{"formula": "Hf2ZrC3", "sg": "P-3m1", "case": "neutral Zr-on-Hf antisite, 24-atom cell", "xc": "GGA-PBEsol", "DOS near EF (about ±0.4 eV) [states/eV per atom]": 0.148}
{"formula": "Ti8N5", "sg": "P-4m2", "case": "F substituting for N (site 2 of 4), 1 in 10", "xc": "r²SCAN", "substitution energy [eV]": 0.63}
{"formula": "Hf2Zr3CN4", "sg": "Cm", "case": "neutral V_Zr center (site 1 of 3), 30-atom cell", "xc": "LDA", "DOS near EF (about ±0.4 eV) [states/eV per atom]": 0.259}
{"formula": "PtNi2", "sg": "I4/mmm", "case": "(100) surface, 5.3 Å film", "xc": "LDA", "γ_surf [J m-2]": 2.55}
{"formula": "hexagonal close-packed aluminium", "xc": "r²SCAN", "DOS near EF (about ±0.2 eV) [states/eV per atom]": 0.385, "average electron speed at the Fermi level [10⁵ m/s]": 15.42}
{"formula": "MoC", "case": "(11-20) film, about 7 Å thick", "xc": "LDA", "calculated band-gap energy [eV]": 0.00}
{"formula": "CaMg2Bi2", "sg": "P-3m1", "xc": "HSE", "calculated maximum gap around the Fermi energy [eV]": 1.105, "calculated gap between the highest occupied and lowest unoccupied levels [eV]": 1.105}
{"formula": "In3N2As(100) slab", "sg": "Imm2", "case": "3.7 Å film", "xc": "LDA", "electron affinity χ [eV]": 3.80}
{"formula": "magnesium metavanadate", "sg": "C2/m", "case": "neutral Vac_O center (2-fold site), 27-atom cell, from the pure elements", "xc": "GGA-PBEsol", "energy of formation [eV]": 4.57}
{"formula": "MoWSi2O8", "sg": "Immm", "xc": "GGA-PBE", "DOS near EF (about ±0.4 eV) [states/eV per atom]": 0.252, "spin polarization P close to the Fermi level [%]": 3.37, "highest spin magnetic moment among all atomic sites [μ_B]": 0.549}
{"formula": "Ni2GeSi", "sg": "P21/m", "case": "(010) surface, 3.4 Å film", "xc": "GGA-PBE", "DOS near EF (about ±0.2 eV) [states/eV per atom]": 0.630}
{"formula": "MnPSe3", "sg": "R-3", "xc": "rev-vdW-DF2", "remark": "not the ground state", "lattice parameter a [Å]": 6.307, "length of lattice vector c [Å]": 19.64, "volumetric mass density [g/cm³]": 4.754, "mean nearest-neighbour (NN) spacing [Å]": 2.326, "average interlayer distance d [Å]": 6.546, "experiment": "a = 6.387, c = 19.996 Å (rhombohedral layered van der Waals, hexagonal setting, diffraction)"}
{"formula": "cubic BaZrO3", "sg": "Pm-3m", "xc": "WC", "bulk modulus B [GPa]": 160}
{"formula": "KFe2As2", "sg": "I4/mmm", "case": "(101) surface, 7.1 Å film", "xc": "GGA-PBEsol", "γ_surf [J m-2]": 1.05}
{"formula": "SbTe2I", "sg": "Pmma", "case": "(001) surface, 11.3 Å film", "xc": "GGA-PBEsol", "mean nearest-neighbour (NN) spacing [Å]": 2.904, "separation of the film's two opposite outermost atomic planes [Å]": 9.489, "minimum nearest-neighbour distance [Å]": 2.734}
{"formula": "GeSiCSn", "sg": "R3m", "case": "(11-20) surface, 5.7 Å film", "xc": "PET-MAD-S 1.6 (machine-learned potential)", "γ_surf [J m-2]": 1.25}
{"formula": "Sn2AsBr", "sg": "Pmn21", "case": "atomically thin sheet, 1 layer", "xc": "LDA", "calculated direct band gap [eV]": 0.900}
{"formula": "Hf3SiO8", "sg": "Immm", "xc": "MACE-MPA-0 (machine-learned potential)", "atomic volume [A^3/atom]": 11.5}
{"formula": "MoCrC2", "sg": "P-3m1", "xc": "GGA-PBE", "DOS near EF (about ±0.2 eV) [states/eV per atom]": 0.453, "average electron speed at the Fermi level [10⁵ m/s]": 2.904}
{"formula": "Li2SnN2(10-11) slab", "sg": "P-3m1", "case": "10.0 Å film", "xc": "HSE06@PBE", "calculated direct band gap [eV]": 1.907}
{"formula": "SrCaZnN2", "sg": "Cmcm", "xc": "GGA-PBEsol", "remark": "doubtful", "mean clamped-ion dielectric constant": 6.503, "mean long-wavelength refractive index": 2.550}
{"formula": "Cd8SeS3Te4", "sg": "P3m1", "xc": "GGA-PBE", "remark": "doubtful: it includes the strain energy of another functional's geometry", "ΔE_mix vs. P3m1 Cd2STe and P3m1 Cd2SeTe [meV atom⁻¹]": 0.018}
{"formula": "InGa2N3", "sg": "P3m1", "case": "Cd_In center (site 1 of 2), 1 in 6", "xc": "PET-OMat-S (machine-learned potential)", "substitution energy [eV]": 1.83}
{"formula": "rock-salt NaCl", "sg": "Fm-3m", "xc": "GGA-PBEsol", "atomic volume [A^3/atom]": 21.9, "experiment": "volume = 21.99 Å³/atom (293 K, diffraction)"}